DFT results

| crystal | space group | case | method | remark | result | measured |
|---|---|---|---|---|---|---|
| NaSn2Te3 | Pnma | - | r2SCAN+rVV10 | - | density 5.74 g/cm³; energy above competing phases 9 meV/atom; cohesive energy 3.08 eV/atom; states at Fermi level 0.35 per eV per atom | - |
| LaPdSn2 | Cmcm | neutral V_La center, La-rich | r2SCAN meta-GGA | - | defect formation energy 3.71 eV | - |
| Fe7Ti5O18 | P1 | - | r2SCAN meta-GGA | - | density 4.94 g/cm³; energy above competing phases 24 meV/atom; cohesive energy 5.98 eV/atom | - |
| Al6Ge5 | R-3c | - | HSE06 hybrid DFT | - | calculated least direct gap 1.12 eV | - |
| Ni2Rh13 | P-1 | - | r2SCAN meta-GGA | - | volume 13.4 Å³/atom | - |
| Mn4Sb3Te | P-6m2 | - | r2SCAN meta-GGA | - | density 6.56 g/cm³; energy above competing phases 49 meV/atom; cohesive energy 3.13 eV/atom; states at Fermi level 0.37 per eV per atom | - |
| Nb4AlSnC2 | P-6m2 | - | r2SCAN meta-GGA | - | shear modulus 100 GPa; Young's modulus 253 GPa | - |
| Ac4Pt3Te | P63/mmc | - | r2SCAN meta-GGA | - | net moment 0.00 μB/atom | - |
| BaGe(PO4)2 | P-3 | - | r2SCAN+rVV10 | - | energy of formation -2.62 eV/atom | - |
| Te4O9 | R-3 | - | r2SCAN+rVV10 | - | energy of formation -1.12 eV/atom | - |
| Ba2Fe2Ge2N | C2/m | - | r2SCAN meta-GGA | - | largest atomic moment 2.41 μB; magnetisation 0.00 T; size of the spin polarisation at Fermi level 0.00 %; lead of parallel spins over the best other order -293 meV per magnetic atom | - |
| Ba8Ca8Mo7TeF56 | P1 | - | r2SCAN+U | the magnetic order is undecided | largest atomic moment 1.74 μB; magnetisation 0.21 T; lead of parallel spins over the best other order 0.0 meV per magnetic atom | - |
| Cd3ZnO4 | Pmn21 | - | r2SCAN meta-GGA | - | energy of formation -1.29 eV/atom | - |
| KAgZrS3 | P21/m | - | DD-r2SCANH with spin-orbit coupling | - | calculated band gap 1.95 eV | - |
| L21 Mn2VAl | - | - | GGA-PBEsol | - | net moment 0.49 μB/atom | saturation moment per atom = 0.485 μB (full Heusler, 5 K, magnetisation) |
| CrB-type HfAl(061) slab | - | - | GGA-PBEsol | - | surface energy 2.01 J/m2 | - |
| Na2SiTeO6(11-20) slab | R3 | - | r2SCAN meta-GGA | - | semilocal ionisation energy 7.60 eV; semilocal electron affinity 3.48 eV | - |
| Ti4TaN4 | I4/m | Cl_i center | r2SCAN meta-GGA | with one N atom pushed out of its site, with the framework broken | binding energy of one added Cl atom -1.84 eV | - |
| La5Ni6In11 | Cmmm | - | r2SCAN meta-GGA | - | density 7.94 g/cm³; energy above competing phases -8 meV/atom; cohesive energy 3.88 eV/atom; states at Fermi level 0.33 per eV per atom | - |
| BaV3O8 | P21/m | - | r2SCAN+U+rVV10 | - | density 4.38 g/cm³; energy above competing phases -21 meV/atom | - |
| MnCrTeO6 | P21212 | scheme: MBD-FI, parts: layers | HSE06+TS (on r2SCAN+U+rVV10's structures) | - | exfoliation energy in HSE06+TS 26.4 meV/Å² | - |
| Sc5GeTe4(31-2) slab | C2/m | - | r2SCAN meta-GGA | - | work function 3.46 eV | - |
| Lu2V2O7 | P-1 | - | r2SCAN+U | - | density 6.10 g/cm³; energy above competing phases 58 meV/atom | - |
| Ni7CrO16 | P-3m1 | - | r2SCAN+U+rVV10 | the magnetic order is undecided | net moment 0.08 μB/atom | - |